* LiCaRuGa3 in R3m: r2SCAN+SOC density of states within about 0.2 eV of the Fermi level 0.577 states/eV per atom
* BaNiSn2Ge in I4mm: PBEsol bulk modulus 69 GPa
* Ba2ZrSnO6 in Fm-3m, at 6 GPa: optB88-vdW computed smallest direct gap 4.368 eV; vs measured: BaZr0.5Sn0.5O3 (alloy, Pm-3m) at ambient pressure: band gap 4.2 eV (UV-vis diffuse reflectance at room temperature)
* Pb3HgSeTe3 in Amm2: r2SCAN mean electron mass 0.22 m_e
* CsRb2TaSe4 in I-42m: v2-sregTM hole mass (harmonic mean over directions) 1.300 m_e
* CuPtAl2 in Pmmm: MACE-MPA-0 (machine-learned potential) (remark: doubtful: it relaxed to a cell whose proportions differ from the given one's by over 8%; without LO-TO splitting) top optical phonon 340 cm-1
* V2Ni in Fmmm: HISS computed band gap 0.00 eV
* Sr2NbSnO6 in I4/m: WC density of states within about 0.2 eV of the Fermi level 0.279 states/eV per atom
* NaAlS2 in C2/c: LDA (remark: doubtful) hole mass (harmonic mean over directions) 0.650 m_e
* Li2AlIrO4 in P2/m, (100)-plane biaxial strain: +1%: MACE-MPA-0 (machine-learned potential) volume 9.2 Å³/atom
* CoRh in Amm2, lattice fixed to that of FeCo: HSE12 (remark: doubtful: it relaxed to a cell whose proportions differ from the given one's by over 8%) computed band gap 0.00 eV
* La2NiGe3 in Pmm2: HSEsol computed band gap 0.00 eV; vs measured: La2NiGe3 (AlB2-derived hexagonal, P6/mmm): band gap 0 eV (a metal, no gap)
* PtS in P42/mmc: r2SCAN shear modulus (Hill average) 35.60 GPa, Young's modulus (Hill average) 98.71 GPa, elastic constant C11 214.8 GPa, elastic constant C12 58.20 GPa, elastic constant C13 128.0 GPa, elastic constant C33 322.6 GPa
* Zn3Y2Mn in P4/mmm: OFR2 net moment 0.53 μB/atom
* Rb2CrF5 in P4/mmm, (001)-plane biaxial strain: +1.5%: PBEsol volume 19.0 Å³/atom; vs measured: unstrained Rb2CrF5 (Pnma): volume 16.11 Å³/atom (diffraction)
* K4SiGeAs4 in I222: r2SCAN hole mass (harmonic mean over directions) 1.000 m_e, highest zone-centre vibration of the computed cell 379.3 cm⁻¹, energy of mixing from K2SiAs2 and K2GeAs2 in the Ibam structure 1.183 meV/atom